Calculated properties

1. MoPt (P-6m2): r²SCAN cell volume per atom 15.3 Å³ per atom
2. rock-salt SrSe (Fm-3m), at 2 GPa: CHGNet 0.3.0+D3(BJ) (machine-learned potential) cell volume per atom 28.8 Å³ per atom; vs experiment: SrSe (Fm-3m) at ambient pressure: volume = 30.23 Å³/atom (diffraction)